Calculated properties

With r2SCAN, we obtain for CSi7 in Cm a near-Fermi-level density of states (DOS, window half-width ≈ 0.2 eV) of 0.032 states/eV per atom.

With r2SCAN, we obtain for ordered CaZr0.5Hf0.5O3 in I4/m a theoretical E_gap of 4.49 eV.

Calculations on Hf2LuO8Ta in I-4 with r2SCAN yield a cell volume per atom of 11.3 A^3/atom.

Calculations on GeIrPd5Si2 in Amm2 (+1.5% biaxial strain in the (010) plane) with PET-OMAD-S (machine-learned potential) yield a strain energy per atom of 2.800 meV atom⁻¹ and an average in-plane stress (tensile positive) of 2.083 GPa.

Calculations on Mo3ReS8 in Pmm2 (+2% biaxial strain in the (010) plane, other dimensions held) with PBE+D3(BJ) yield an average nearest-neighbor distance of 2.401 angstrom, a minimum distance from Mo to its nearest neighbors of 2.402 angstrom and a longest center-to-vertex distance in the Mo coordination polyhedron of 2.449 angstrom.

Calculations on AlCr4CuTe8 in F-43m with PBE yield a unit-cell edge length a of 11.38 angstrom, a mass density of 5.953 g/cm³, an average nearest-neighbor distance of 2.664 angstrom, a minimum distance from Cu to its nearest neighbors of 2.624 angstrom and a longest center-to-vertex distance in the Cu coordination polyhedron of 2.624 angstrom.

Calculations on F5LiMn in C2/c with PBE+U yield a net magnetic moment μ of 0.43 μB per atom.

With PET-OMAD-S (machine-learned potential), we obtain for ordered Hf0.5Zr0.25Ti0.25Si in Pm (-0.75% biaxial strain in the (100) plane) a cell volume per atom of 16.2 A^3/atom.

Calculations on SeTe in P4/mmm (-0.75% uniaxial strain along [110]) with LDA (VWN) yield a near-Fermi-level density of states (DOS, window half-width ≈ 0.2 eV) of 0.527 states/eV per atom and a mean Fermi velocity ⟨v_F⟩ of 14.47 10⁵ m/s.

With LDA, we obtain for MnPdPtNi in Pmmm a near-Fermi-level density of states (DOS, window half-width ≈ 0.2 eV) of 1.087 states/eV per atom, a spin polarisation of the electronic states near the Fermi level of 7.50 % and a largest single-site spin moment (m_max) of 3.383 μ_B.

In the lab, CdSe (P63mc) shows a volume of 28.05 Å³/atom (diffraction). Calculations on zinc-blende cadmium selenide in F-43m with PBEsol yield a cell volume per atom of 28.3 A^3/atom.

Calculations on MoSi6W2 in C222 (+2.4% uniaxial strain along [100]) with PET-OMAD-S (machine-learned potential) yield a strain energy per atom of 7.729 meV atom⁻¹ and a stress along the uniaxial loading direction (positive for tension) of 7.588 GPa.